Relaxed structures from a DFT study of AlAs (F-43m) with Te on 1.56% of the As sites (3.4×10²⁰ cm⁻³); periodic array of neutral dopants, at the undoped r2SCAN lattice

They can include metastable forms, forms that only their symmetry keeps from distorting, and reference structures, such as a clean host or a free molecule. Many lattices were held, and may come from another functional.

A doped cell (64 Al, 63 As and 1 Te atoms), relaxed in r2SCAN on the undoped crystal's lattice:
128
Lattice="0 11.3574 11.3574 11.3574 0 11.3574 11.3574 11.3574 0" pbc="T T T"
As 1.435 1.444 1.444
As 4.261 4.262 1.422
As 7.096 7.096 1.422
As 9.914 9.922 1.444
Al 5.678 2.839 2.839
Al 8.518 5.679 2.839
Al 11.359 8.519 2.86
Al 14.196 11.356 2.86
As 4.261 1.422 4.262
As 1.425 4.259 4.259
As 7.098 4.259 4.259
As 4.261 7.096 4.256
As 9.935 7.096 4.262
As 7.098 9.932 4.259
As 12.777 9.938 4.269
As 9.938 12.777 4.261
Al 8.518 2.839 5.679
Al 5.678 5.679 5.679
Al 11.358 5.681 5.681
Al 8.521 8.519 5.681
Al 14.2 8.515 5.685
Al 11.354 11.361 5.685
Al 17.033 11.356 5.681
Al 8.518 14.197 5.679
Al 14.196 14.194 5.681
As 7.096 1.422 7.096
As 4.261 4.256 7.096
As 9.935 4.262 7.096
As 1.435 7.074 7.074
As 7.101 7.096 7.096
As 12.777 7.099 7.099
As 4.283 9.922 7.074
As 9.938 9.937 7.099
As 15.616 9.938 7.099
As 7.1 12.777 7.098
As 12.777 12.777 7.099
As 9.938 15.615 7.098
Al 11.359 2.86 8.519
Al 8.521 5.681 8.519
Al 14.2 5.685 8.515
Al 5.699 8.519 8.519
Al 11.358 8.518 8.518
Al 17.03 8.515 8.515
Al 8.524 11.361 8.515
Al 14.197 11.357 8.518
Al 19.855 11.356 8.519
Al 11.354 14.191 8.515
Al 17.033 14.194 8.519
Al 14.196 17.016 8.519
As 9.914 1.444 9.922
As 7.098 4.259 9.932
As 12.777 4.269 9.938
As 4.283 7.074 9.922
As 9.938 7.099 9.937
As 15.616 7.099 9.938
Te 1.42 9.938 9.938
As 7.108 9.938 9.938
As 12.777 9.938 9.938
As 18.446 9.938 9.938
As 9.938 12.777 9.938
As 15.616 12.777 9.937
As 7.098 15.616 9.943
As 12.777 15.607 9.938
As 4.283 12.801 9.953
As 9.914 18.432 9.953
Al 14.196 2.86 11.356
Al 11.354 5.685 11.361
Al 17.033 5.681 11.356
Al 8.524 8.515 11.361
Al 14.197 8.518 11.357
Al 19.855 8.519 11.356
Al 5.699 11.356 11.356
Al 11.358 11.357 11.357
Al 17.03 11.361 11.361
Al 8.521 14.194 11.356
Al 14.2 14.191 11.361
Al 19.862 14.211 11.365
Al 11.359 17.016 11.356
Al 17.05 17.022 11.365
Al 22.582 11.49 11.49
Al 14.329 19.743 11.49
As 9.938 4.261 12.777
As 7.1 7.098 12.777
As 12.777 7.099 12.777
As 9.938 9.938 12.777
As 15.616 9.937 12.777
As 4.283 9.953 12.801
As 7.101 12.779 12.779
As 12.777 12.777 12.777
As 18.454 12.777 12.777
As 9.935 15.614 12.779
As 15.617 15.615 12.777
As 12.762 18.432 12.801
Al 8.518 5.679 14.197
Al 14.196 5.681 14.194
Al 11.354 8.515 14.191
Al 17.033 8.519 14.194
Al 8.521 11.356 14.194
Al 14.2 11.361 14.191
Al 19.862 11.365 14.211
Al 11.358 14.194 14.194
Al 17.036 14.197 14.197
Al 22.707 14.211 14.211
Al 14.204 17.022 14.211
Al 17.05 19.868 14.211
As 9.938 7.098 15.615
As 7.098 9.943 15.616
As 12.777 9.938 15.607
As 9.935 12.779 15.614
As 15.617 12.777 15.615
As 12.772 15.616 15.616
As 18.456 15.616 15.616
As 15.617 18.456 15.618
Al 14.196 8.519 17.016
Al 11.359 11.356 17.016
Al 17.05 11.365 17.022
Al 14.204 14.211 17.022
Al 17.036 17.036 17.036
Al 22.707 17.022 17.022
Al 19.862 19.868 17.022
As 9.914 9.953 18.432
As 12.762 12.801 18.432
As 15.617 15.618 18.456
As 18.454 18.456 18.456
Al 14.329 11.49 19.743
Al 22.582 19.743 19.743
Al 17.05 14.211 19.868
Al 19.862 17.022 19.868
